Computed values

tetragonal Ag2Cu5 (space group I4/mmm, #139) by r2SCAN+rVV10 => E_f 0.1 eV per atom
trigonal MoS4Ta2Te2 (space group P3m1, #156) by r2SCAN+D3(BJ) => atomic volume 22 Å^3/atom
monoclinic ordered BiYTe1.5S1.5 (space group Pm, #6) by HSE06+D3 => average first-shell bond length around the Y site 2.841 Å
C5H3ClN2O2 (space group P1), at 4 GPa by HSE06+D3 => cell parameter a 3.474 Å, b 5.569 Å, unit cell dimension c 6.766 Å, volumetric mass density 2.073 g/cm³, avg. NN distance r_NN 1.221 Å; vs experiment: C5H3ClN2O2 (P1): a = 3.76, b = 5.864, c = 7.019 Å (single crystal, 100 K, single-crystal X-ray diffraction, on the paper's own axes)
tetragonal K2NbO4Tl (space group I-42m, #121) by GW (G₀W₀@PBEsol) => calculated band gap E_g 5.1 eV
tetragonal BaNiPb3 (space group I4mm, #107) by PET-OMat-S (machine-learned potential) (remark: without LO-TO splitting) => highest Γ-point phonon frequency 162 cm⁻¹
TaNb2VO10 (space group Cm) by r2SCAN meta-GGA => calculated band gap E_g 1.5 eV
21R-CSi (space group R3m, #160), P = 4 GPa by DFT (PBEsol) => calculated band gap E_g 1.7 eV; vs experiment: CSi (21R, R3m) at ambient pressure: band gap 2.86 eV (exciton energy gap, at 4.2 or 6 K)
Cs2ZnS2 (space group Ibam), on the lattice of Rb2ZnS2 by DFT (PBEsol) => electron effective mass m* 0.57 m₀
cubic HLaO (space group F-43m, #216) by r2SCAN meta-GGA (remark: doubtful) => orientationally averaged effective hole mass (harmonic average) 1.425 m₀
triclinic C7H7N5O2S (space group P-1, #2) by r2SCAN+D3(BJ) => minimum optical phonon frequency ω_min at the Γ point (imaginary modes negative) 40.22 cm⁻¹
monoclinic CrN4Sc3 (space group P2/c, #13) by r2SCAN meta-GGA (remark: not the ground state) => volumetric mass density 4.674 g/cm³, avg. NN distance r_NN 2.178 Å, cell parameter a 5.393 Å, b 6.253 Å, unit cell dimension c 5.427 Å, β (conventional cell) 109.5 deg
WC-type CV by TPSS => density of states N(E) averaged over approximately E_F ± 0.2 eV 0.727 states/eV per atom, avg. Fermi velocity v_F 2.734 10⁵ m/s, spin polarisation in the vicinity of the Fermi level -17.92 %, largest atomic spin magnetic moment 0.580 μB
rock-salt BaO (space group Fm-3m), +4.5% shear strain between [001] and [110] by r2SCAN meta-GGA (remark: doubtful) => orientationally averaged effective hole mass (harmonic average) 1.013 m₀
In8Al2P8BiSb (space group Pm), +2% biaxial strain in the (010) plane by DFT (PBEsol) => energy difference ΔE with respect to the unstrained lattice 7.583 meV atom⁻¹, average in-plane stress (σ_xx + σ_yy)/2 (tensile > 0) 2.303 GPa
rhombohedral Ni9TiYZr (space group R3m, #160) by HSE06 hybrid DFT => atomic volume 13 Å^3/atom